{"formula": "orthorhombic InAlAsN", "sg": "Pmm2, no. 25", "case": "(001)-plane biaxial strain: -0.75%", "xc": "DFT (PBE)", "lattice constant a [Å]": 3.271, "lattice constant b [Å]": 4.011, "lattice constant c [Å]": 5.685, "density [g/cm³]": 5.136, "mean distance to the nearest neighbour [Å]": 2.140, "shortest distance from Al to its first shell of neighbours [Å]": 1.901}
{"formula": "sinoite (disilicon dinitride oxide)", "case": "uniaxial strain ε = +1% along [100]", "xc": "DFT (PBE)", "lattice constant a [Å]": 9.056, "lattice constant b [Å]": 5.529, "lattice constant c [Å]": 4.889, "density [g/cm³]": 2.718, "mean distance to the nearest neighbour [Å]": 1.680, "shortest distance from O to its first shell of neighbours [Å]": 1.644, "observed": "Si2N2O (Cmc21): a = 8.872, b = 5.492, c = 4.849 Å (diffraction, on the paper's own axes); unstrained Si2N2O (orthorhombic, Cmc21): density 2.81 g/cm³ (theoretical density)"}
{"formula": "orthorhombic aluminum tantalate", "sg": "Pbcn, no. 60", "case": "uniaxial strain ε = -2% along [010]", "xc": "DFT (PBEsol)", "lattice constant a [Å]": 4.507, "lattice constant b [Å]": 11.07, "lattice constant c [Å]": 4.789, "density [g/cm³]": 7.558, "mean distance to the nearest neighbour [Å]": 1.888, "shortest distance from Ta to its first shell of neighbours [Å]": 1.915, "observed": "AlTaO4 (Pbcn): a = 4.473, b = 11.308, c = 4.775 Å (diffraction, on the paper's own axes); unstrained AlTaO4 (alumotantite, Pbcn): density 7.47 g/cm³"}
{"formula": "Sn2Al", "sg": "I4/mmm", "case": "-1.5% uniaxial strain along [110]", "xc": "DFT (PBE)", "lattice constant a [Å]": 3.423, "lattice constant c [Å]": 12.59, "density [g/cm³]": 5.961, "mean distance to the nearest neighbour [Å]": 3.026, "shortest distance from Sn to its first shell of neighbours [Å]": 3.026, "longest distance from Sn to its first shell of neighbours [Å]": 3.114}
{"formula": "LaTaP2Cl2", "sg": "R-3m", "case": "at 2 GPa", "xc": "DFT (PBE)", "lattice constant a [Å]": 4.706, "lattice constant c [Å]": 21.14, "density [g/cm³]": 5.560, "mean distance to the nearest neighbour [Å]": 2.591, "shortest distance from La to its first shell of neighbours [Å]": 2.951, "longest distance from La to its first shell of neighbours [Å]": 3.197}
{"formula": "tetragonal Nd4Co3Ga16", "sg": "P4/mmm, no. 123", "xc": "DFT (PBE)", "lattice constant a [Å]": 6.122, "lattice constant c [Å]": 11.35}
{"formula": "monoclinic Cr2Ti2O7", "sg": "C2/m, no. 12", "xc": "PBE+U", "lattice constant a [Å]": 6.044, "lattice constant b [Å]": 8.498, "lattice constant c [Å]": 5.476, "β of the conventional cell [°]": 100.1}
{"formula": "trigonal Zn2SSe", "sg": "P3m1, no. 156", "case": "(0001)-plane biaxial strain: +1%", "xc": "DFT (PBE)", "lattice constant a [Å]": 3.985, "lattice constant c [Å]": 6.444, "density [g/cm³]": 4.530, "mean distance to the nearest neighbour [Å]": 2.399, "shortest distance from Se to its first shell of neighbours [Å]": 2.462, "longest distance from Se to its first shell of neighbours [Å]": 2.489}
{"formula": "rhombohedral Mg2TiGeO6", "sg": "R3, no. 146", "case": "at 20 GPa", "xc": "r2SCAN meta-GGA", "lattice constant a [Å]": 4.886, "lattice constant c [Å]": 13.22, "density [g/cm³]": 4.832, "mean distance to the nearest neighbour [Å]": 1.858, "shortest distance from Ti to its first shell of neighbours [Å]": 1.854, "longest distance from Ti to its first shell of neighbours [Å]": 2.032}
{"formula": "GeSi13", "sg": "R3m", "case": "-1% uniaxial strain along [1-100]", "xc": "DFT (PBE)", "lattice constant a [Å]": 3.854, "lattice constant c [Å]": 66.60, "density [g/cm³]": 2.530, "mean distance to the nearest neighbour [Å]": 2.363, "shortest distance from Ge to its first shell of neighbours [Å]": 2.382, "longest distance from Ge to its first shell of neighbours [Å]": 2.422}
{"formula": "monoclinic HfSnS3Se", "sg": "Cm, no. 8", "case": "(001)-plane biaxial strain: -2%", "xc": "PBE+D3(BJ)", "lattice constant a [Å]": 12.95, "lattice constant b [Å]": 3.591, "lattice constant c [Å]": 6.475, "density [g/cm³]": 5.830, "mean distance to the nearest neighbour [Å]": 2.557, "shortest distance from S to its first shell of neighbours [Å]": 2.517}
{"formula": "orthorhombic platinum silicide", "case": "(001)-plane biaxial strain: -1.2%", "xc": "DFT (PBE)", "lattice constant a [Å]": 5.591, "lattice constant b [Å]": 3.582, "lattice constant c [Å]": 6.067, "density [g/cm³]": 12.20, "mean distance to the nearest neighbour [Å]": 2.434, "shortest distance from Si to its first shell of neighbours [Å]": 2.434, "observed": "PtSi (Pnma): a = 5.595, b = 3.603, c = 5.932 Å (diffraction, on the paper's own axes); unstrained PtSi (Pnma): density 12.4 g/cm³ (300 K)"}
{"formula": "monoclinic WNi2RuSi4", "sg": "Pm, no. 6", "case": "at 6 GPa", "xc": "DFT (PBEsol)", "lattice constant a [Å]": 5.603, "lattice constant b [Å]": 2.863, "lattice constant c [Å]": 6.312, "density [g/cm³]": 8.440, "mean distance to the nearest neighbour [Å]": 2.351, "mean distance from the W site to its 6 nearest neighbours [Å]": 2.497}
{"formula": "orthorhombic FeCoNi", "sg": "Imm2, no. 44", "xc": "DFT (PBEsol)", "lattice constant a [Å]": 2.442, "lattice constant b [Å]": 3.514, "lattice constant c [Å]": 7.451, "density [g/cm³]": 9.010, "mean distance to the nearest neighbour [Å]": 2.442}
{"formula": "cubic molybdenum", "sg": "Im-3m, no. 229", "xc": "DFT (PBEsol)", "lattice constant a [Å]": 3.130, "density [g/cm³]": 10.39, "mean distance to the nearest neighbour [Å]": 2.711, "observed": "a = 3.147 Å (bcc, 293 K), density 10.2 g/cm³ (bc cubic, 293 K)"}
{"formula": "MoSeS", "sg": "P-3m1", "case": "-0.5% uniaxial strain along [11-20]", "xc": "r²SCAN+D3(BJ)", "lattice constant a [Å]": 3.232, "lattice constant c [Å]": 25.36, "density [g/cm³]": 6.012, "mean distance to the nearest neighbour [Å]": 2.461, "shortest distance from Se to its first shell of neighbours [Å]": 2.510, "longest distance from Se to its first shell of neighbours [Å]": 2.514}
{"formula": "orthorhombic LiSbO2", "sg": "Pmma, no. 51", "case": "(001)-plane biaxial strain: +2%", "xc": "DFT (PBE)", "lattice constant a [Å]": 4.299, "lattice constant b [Å]": 4.383, "lattice constant c [Å]": 6.170, "density [g/cm³]": 4.590, "mean distance to the nearest neighbour [Å]": 2.028, "shortest distance from Sb to its first shell of neighbours [Å]": 2.115}
{"formula": "monoclinic HfWO4", "sg": "P2_1, no. 4", "case": "(001)-plane biaxial strain: -1.5%", "xc": "DFT (PBE)", "lattice constant a [Å]": 5.000, "lattice constant b [Å]": 4.966, "lattice constant c [Å]": 5.442, "density [g/cm³]": 10.73, "mean distance to the nearest neighbour [Å]": 2.068, "shortest distance from Hf to its first shell of neighbours [Å]": 2.025}
{"formula": "orthorhombic CoAuAg2", "sg": "Pmm2, no. 25", "case": "non-spin-polarized", "xc": "DFT (PBEsol)", "lattice constant a [Å]": 2.742, "lattice constant b [Å]": 4.638, "lattice constant c [Å]": 4.749, "density [g/cm³]": 12.97, "mean distance to the nearest neighbour [Å]": 2.704}
{"formula": "rhombohedral AgNiAsBr", "sg": "R3m, no. 160", "case": "at 6 GPa", "xc": "DFT (PBE)", "lattice constant a [Å]": 3.426, "lattice constant c [Å]": 21.93, "density [g/cm³]": 7.180, "mean distance to the nearest neighbour [Å]": 2.463, "shortest distance from Ni to its first shell of neighbours [Å]": 2.359, "longest distance from Ni to its first shell of neighbours [Å]": 2.527}
{"formula": "orthorhombic CaAg", "sg": "Cmcm, no. 63", "case": "(001)-plane biaxial strain: -0.5%", "xc": "r2SCAN meta-GGA", "lattice constant a [Å]": 4.094, "lattice constant b [Å]": 11.26, "lattice constant c [Å]": 4.638, "density [g/cm³]": 4.595, "mean distance to the nearest neighbour [Å]": 3.011, "shortest distance from Ag to its first shell of neighbours [Å]": 2.850, "observed": "CaAg (Cmcm): a = 4.058, b = 11.457, c = 4.654 Å (diffraction, on the paper's own axes)"}
{"formula": "Ta2O5", "sg": "Cmmm", "case": "+3% uniaxial strain along [001]", "xc": "DFT (PBE)", "lattice constant a [Å]": 3.860, "lattice constant b [Å]": 13.13, "lattice constant c [Å]": 4.006, "density [g/cm³]": 7.229, "mean distance to the nearest neighbour [Å]": 1.963, "shortest distance from Ta to its first shell of neighbours [Å]": 1.911, "observed": "unstrained Ta2O5 (rhombic): density 8.2 g/cm³"}
{"formula": "monoclinic MnFeP8", "sg": "Cc, no. 9", "xc": "DFT (PBE)", "lattice constant a [Å]": 5.093, "lattice constant b [Å]": 10.51, "lattice constant c [Å]": 11.07, "β of the conventional cell [°]": 92.00}
{"formula": "cubic Ba2TiPbO6", "sg": "Fm-3m, no. 225", "xc": "DFT (PBEsol)", "lattice constant a [Å]": 8.257, "density [g/cm³]": 7.384, "mean distance to the nearest neighbour [Å]": 2.175, "shortest distance from O to its first shell of neighbours [Å]": 1.964, "longest distance from O to its first shell of neighbours [Å]": 2.164}